Simulation summary

V6O13 (C2/m) | HSE | average volume per atom: 11.4 Å^3/atom; vs experiment: volume 11.49 Å³/atom (diffraction)
Nb2Cr2C3 (R-3m) | r2SCAN+rVV10 | average volume per atom: 11.2 Å^3/atom
Sr2HoTaO6 (No. 14) | GGA-PBEsol | average volume per atom: 13.8 Å^3/atom
SrNi10Sb6 (Pnma) | r²SCAN | average volume per atom: 17.1 Å^3/atom
Ba2CaSeO6 (No. 225) | r²SCAN | average volume per atom: 13.8 Å^3/atom
Ba3Sc2O5F2 (No. 139) | r²SCAN | average volume per atom: 15.9 Å^3/atom
Ti5In2C3 (R-3m) | r²SCAN | average volume per atom: 14.0 Å^3/atom
Al32AsN31 (P-43m) | r²SCAN | average volume per atom: 10.7 Å^3/atom
Ni (No. 225), no spin | r2SCAN+rVV10 | average volume per atom: 10.3 Å^3/atom; vs experiment: Ni (Fm-3m): volume 10.94 Å³/atom (293 K, diffraction)
Ra11Bi10 (No. 71) | r2SCAN+rVV10 | average volume per atom: 44.6 Å^3/atom
CaSi2B2O8 (P-1) | r2SCAN+rVV10 | average volume per atom: 8.3 Å^3/atom; vs experiment: CaSi2B2O8 (Pnma): volume 10.46 Å³/atom (diffraction)
LaPd2Al10 (No. 69) | r²SCAN | average volume per atom: 17.1 Å^3/atom
Ba8Pt8Te9O47 (No. 1), no spin | r2SCANh | average volume per atom: 15.6 Å^3/atom
Nd3TaO7 (No. 20) | r²SCAN | average volume per atom: 14.7 Å^3/atom; vs experiment: volume 14.38 Å³/atom (298 K, diffraction)
Ga10Sn2O19 (No. 36) | HSE | average volume per atom: 12.9 Å^3/atom
Gd(OH)2Cl (No. 11) | r²SCAN | average volume per atom: 12.1 Å^3/atom; vs experiment: volume 12.00 Å³/atom (141 K, diffraction)
Zn4Ti5GeO16 (No. 8) | r2SCANh | average volume per atom: 10.7 Å^3/atom
Cd8Sn4Ge3SiP16 (I-4) | r2SCANh | average volume per atom: 23.6 Å^3/atom
CaScAs (No. 139) | r²SCAN | average volume per atom: 23.8 Å^3/atom
ZnInGeAs3 (No. 122) | r2SCAN+rVV10 | average volume per atom: 24.1 Å^3/atom
CaIn2Sb2 (No. 194) | r2SCAN+rVV10 | average volume per atom: 31.7 Å^3/atom
Sr5B4TeO14 (P4/mnc) | r²SCAN | average volume per atom: 12.6 Å^3/atom; vs experiment: volume 12.52 Å³/atom (293 K, diffraction)
Hf3Zr2Ge3 (No. 63) | r²SCAN | average volume per atom: 19.3 Å^3/atom
Cu2ZnSiO4 (Pmn21), no spin | r²SCAN | average volume per atom: 11.0 Å^3/atom
BaSc2Si3O10 (No. 11) | r²SCAN | average volume per atom: 12.4 Å^3/atom; vs experiment: volume 12.37 Å³/atom (diffraction)
Tb4As3S (No. 139) | r²SCAN | average volume per atom: 23.9 Å^3/atom
Pa2Mo (No. 139) | r²SCAN | average volume per atom: 21.2 Å^3/atom
La6Mg6Pd6H (No. 174), no spin | r²SCAN | average volume per atom: 23.0 Å^3/atom
Y5W2O12 (No. 12) | r2SCAN+U+rVV10 | average volume per atom: 13.1 Å^3/atom
Co21Ge2B6 (Fm-3m) | r²SCAN | average volume per atom: 9.7 Å^3/atom
Ti3Cu4Al2 (No. 63) | r²SCAN | average volume per atom: 14.1 Å^3/atom
ordered In0.25Ga0.75Sb (No. 215) | HSE06+D3 | average volume per atom: 29.0 Å^3/atom